Calculated properties

- 10H-ZnS in P63mc, (21-30) surface, ending in ZnS (out of Zn3S3) over half a plane of Zn4S4, Zn2S2 (out of Zn3S3) and Zn3S3: DFT (r2SCAN) surface energy 0.7 J/m2
- silver magnesium aluminum telluride AgMg2AlTe4 in I-42m, no. 121, silicon atom occupying an aluminum lattice site: r2SCAN+rVV10 with HSE06 band edges transition level above valence band (+1/0) 1.68 eV, transition level below conduction band (+1/0) 0.99 eV, transition level above valence band (0/-1) 1.86 eV, transition level below conduction band (0/-1) 0.82 eV
- orthorhombic Sb2Se3 (100) surface in Pnma, no. 62, top layer Se, then Sb, from the bulk band edges: r2SCAN+rVV10 ionization energy 5.3 eV; vs measured: ionisation energy 5.13 eV (orthorhombic, Pbnm setting, (100) face, XPS valence band edge and secondary electron cut-off)
- cadmium zinc sulfide CdZn2S3 in Cc, no. 9, neutral zinc vacancy, lattice site 4a (0.0 0.25 0.5), μ_Zn at the Zn-rich limit: DFT (r2SCAN) change of net moment 0.0 μB
- ordered Sn0.25Ge0.75O2 in Immm, no. 71, hydrogen in an interstitial position: DD-RSH-CAM transition level above valence band (+1/0) 4.64 eV, transition level below conduction band (+1/0) 0.02 eV
- Cs3Al2Sb3 in P21/m, interstitial Al: r2SCAN+rVV10 with HSE06 band edges zero phonon line (hole capture at charge 0) 0.91 eV, relaxation energy (hole capture at charge 0) 0.26 eV, mean phonon energy (hole capture at charge 0) 23 meV, lower bound on the Huang Rhys factor (hole capture at charge 0) 11.2, classical barrier to nonradiative capture (hole capture at charge 0) 0.41 eV, emission peak if radiative (hole capture at charge 0) 0.65 eV
- zircon-type HfSiO4, lanthanum atom occupying a hafnium lattice site adjacent to an yttrium atom occupying a hafnium lattice site: DFT (r2SCAN) binding energy (positive if they attract) (La_Hf(+1) + Y_Hf(-1) → La_Hf–Y_Hf(0)) 0.27 eV, binding energy (positive if they attract) (La_Hf(0) + Y_Hf(-1) → La_Hf–Y_Hf(-1)) 0.06 eV, binding energy (positive if they attract) (La_Hf(-1) + Y_Hf(-1) → La_Hf–Y_Hf(-2)) -0.31 eV
- Ba3Sc4O9 in R-3, (01-12) surface, ending in BaO over O, from the bulk band edges: DFT (r2SCAN) ionization energy 4.3 eV
- Mg2(SeO3)F2 in Pnma, no. 62, sulfur atom occupying a fluorine lattice site, at the defect's most favorable μ limit: r2SCAN with HSE06 band edges formation energy with Fermi level in mid gap 4.97 eV
- orthorhombic AgGaS2, gallium antisite on the silver site: r2SCAN with HSE06 band edges (remark: further charges may be stable) zero phonon line (hole capture at charge 0) 1.45 eV, relaxation energy (hole capture at charge 0) 0.79 eV, mean phonon energy (hole capture at charge 0) 18 meV, lower bound on the Huang Rhys factor (hole capture at charge 0) 43.8, classical barrier to nonradiative capture (hole capture at charge 0) 0.14 eV, emission peak if radiative (hole capture at charge 0) 0.66 eV
- 4H-SiC in P63mc, Al on Si's site next to vanadium (V, which isn't a vacancy) on Si's site: DFT (r2SCAN) binding energy (positive if they attract) (Al_Si(-1) + V_Si(+1) → Al_Si–V_Si(0)) 0.60 eV, binding energy (positive if they attract) (Al_Si(-1) + V_Si(0) → Al_Si–V_Si(-1)) 0.14 eV, binding energy (positive if they attract) (Al_Si(-1) + V_Si(-1) → Al_Si–V_Si(-2)) -0.46 eV
- Fe2O2(TeO3) in P21/c, no. 14, neutral tellurium vacancy, Te-rich growth conditions: r2SCAN+U formation energy 6.1 eV
- PdAl in P213, (111) surface, ending in half a plane of Al over Pd and, on the other side, ending in half a plane of Al over 3 Pd: DFT (r2SCAN) mean surface energy 1.83 J/m², mean tensile surface stress averaged over directions 1.0 N/m
- CaCu5-type YCu5 (10-10) surface in P6/mmm, no. 191, top layer Cu, then 2 Cu and, on the other side, top layer YCu, then Cu: DFT (r2SCAN) mean surface energy 1.49 J/m², mean tensile surface stress averaged over directions 1.2 N/m
- vacancy-ordered double perovskite Rb2TeI6 (101) surface in P4/mnc, no. 128, top layer I, then RbI, from the bulk band edges: r2SCAN+rVV10 electron affinity 4.2 eV
- sodium cadmium oxide Na14Cd2O9 in P-3, no. 147, fluorine atom occupying an oxygen lattice site, 1a site at (0, 0, 0): hybrid DFT (HSE06) transition level above valence band (+1/0) 2.79 eV, transition level below conduction band (+1/0) 0.09 eV